Within PBEsol, BeZn4Se5 (space group I-4) is found to have a harmonic mean of the directional hole effective masses of 0.271 m0. Cd8 Se1 Te7 (space group Pmm2, no. 25) was studied in r2SCAN (remark: doubtful: two programs disagree under PBEsol), where its cell parameter along the c axis equals 12.98 angstrom. Mg1 N2 Zr1 (space group P3m1, no. 156) was studied in rSCAN, where its effective mass of electrons equals 0.83 m0. Al1 Ni2 Ta1 (space group P4/mmm, no. 123) was studied in r2SCAN, where its θD from the mean sound velocity equals 404.5 K. As measured, Al1 Ni2 Ta1 (Heusler, Fm-3m) has a Debye temperature of 299 K. Within PET-OMat-S (machine-learned potential), FeAuPdMn (space group I-4m2) is found to have an elastic tensor component C44 of 74.42 GPa, a Hill-averaged Poisson ratio of 0.178, a polycrystalline P-wave velocity of 3.472 km s⁻¹, a transverse sound velocity vt of the polycrystalline aggregate of 2.174 km s⁻¹ and a θD from the mean sound velocity of 290.7 K. Al1 H6 K1 Ru1 (space group P312, no. 149) was studied in PBEsol, where its effective mass of electrons equals 0.89 m0. Within SevenNet-0+D3(BJ) (machine-learned potential), C1 F2 Sc2 (space group R-3m, no. 166) is found to have a bulk modulus B0 of 102 GPa. GeSiO4 (space group I41md) (+1.5% biaxial strain in the (001) plane) was studied in GW (G₀W₀@PBE), where its computed band-gap energy equals 5.49 eV. GaAl4N2P3 (space group I-4m2) (-0.5% uniaxial strain along [001]) was studied in LAK, where its computed direct gap Eg,dir equals 0.564 eV. NbRuFeIn (space group F-43m) (+3% biaxial strain in the (001) plane) was studied in vdW-DF, where its mean density of states in a window of roughly ±0.2 eV centred on EF equals 0.350 states/eV per atom, its average band velocity magnitude at EF equals 1.750 10⁵ m/s, its strain energy per atom equals 25.45 meV per atom and its average in-plane normal stress (+ tensile, − compressive) equals 8.171 GPa. Within PBE0, C3H20N4S10 (space group Fmm2, no. 42) (1.5 GPa) is found to have a computed band-gap energy of 3.19 eV. Ba2 C2 Cl1 (space group C2/c, no. 15) was studied in HSE06 (remark: doubtful: it includes the strain energy of another functional's geometry), where its heat of formation equals -0.85 eV/atom. Mg6 O8 Pb1 (space group Fm-3m, no. 225) was studied in r2SCAN-L, where its effective mass of electrons equals 0.38 m0. InMnGaCl6 (space group P312) (spins ferromagnetic) was studied in PBEsol, where its heat of formation equals -1.04 eV/atom. Within WC, Bi1 Sb1 Te1 (space group Pnma, no. 62) (lattice parameters set to BiAsTe values) is found to have a mean density of states in a window of roughly ±0.4 eV centred on EF of 0.214 states/eV per atom. Within rSCAN, Al3 Mo2 (space group I4/mmm, no. 139) (+2.4% biaxial strain in (001), no Poisson relaxation) is found to have a computed band-gap energy of 0.00 eV. Within rev-vdW-DF2, Cl6 Tc1 (space group P-31m, no. 162) is found to have a computed band-gap energy of 0.00 eV. As1 Mg2 Ni3 (space group R-3m, no. 166) was studied in r2SCAN, where its a-axis length equals 4.996 angstrom, its cell parameter along the c axis equals 11.17 angstrom, its ρ_calc equals 6.181 g cm⁻³ and its mean NN distance equals 2.483 angstrom. MgSb2 (space group Cmce) was studied in LAK (remark: doubtful), where its mean density of states in a window of roughly ±0.4 eV centred on EF equals 0.086 states/eV per atom. Within PBEsol, Hf1 Mo1 N3 Zr1 (space group I4mm, no. 107) is found to have a mean density of states in a window of roughly ±0.2 eV centred on EF of 0.448 states/eV per atom. Zn3Sn3Se2Te4 (space group C2/m) was studied in PBEsol, where its mean density of states in a window of roughly ±0.4 eV centred on EF equals 0.265 states/eV per atom. Bi2 Lu1 Y1 (space group P4/mmm, no. 123) was studied in PET-OMat-S (machine-learned potential), where its bulk modulus B0 equals 53 GPa. In6 Mg1 Sc1 (space group P4/mmm, no. 123) was studied in SOGGA11, where its atomic volume equals 25.0 Å^3/atom. Within r2SCAN+SOC, RuCo2Ir2ZnGa2 (space group P4mm) is found to have a magnetization M of 0.58 μB per atom. La1 Mn1 N1 P1 (space group P4/nmm, no. 129) was studied in HSE06, where its magnetization M equals 0.47 μB per atom. Ag2 Cu1 In1 (space group P4/mmm, no. 123) was studied in r2SCAN, where its mean density of states in a window of roughly ±0.2 eV centred on EF equals 0.278 states/eV per atom. Within rVV10, Xe (space group Im-3m, no. 229) (3 GPa) is found to have an atomic volume of 43.5 Å^3/atom. AgAuIn4 (space group Ama2) was studied in r2SCAN+SOC (remark: doubtful: it includes the strain energy of another functional's geometry), where its heat of formation equals -0.08 eV/atom. Within RS-DDH, B1 N1 (space group F-43m, no. 216) (+3.6% shear, axes [110] and [001]) is found to have a computed direct gap Eg,dir of 10.37 eV and a median of the optical transition energies of 14.64 eV. Experiment gives B1 N1 (hexagonal (layered), P63/mmc) a smallest direct gap of 6.42 eV (film, 300 K, photocurrent excitation spectroscopy). Within PBEsol, La3Ga5SnO14 (space group P321) (-3% biaxial strain in the (0001) plane, other dimensions held) is found to have an effective mass of electrons of 0.41 m0. I4 Mn1 Rb2 (space group I4/mmm, no. 139) was studied in MACE-MPA-0 (machine-learned potential) (remark: not the ground state), where its heat of formation equals -1.19 eV/atom. Within HSE03, orthorhombic perovskite SrMoO3 (space group Imma, no. 74) is found to have a mean density of states in a window of roughly ±0.4 eV centred on EF of 0.323 states/eV per atom.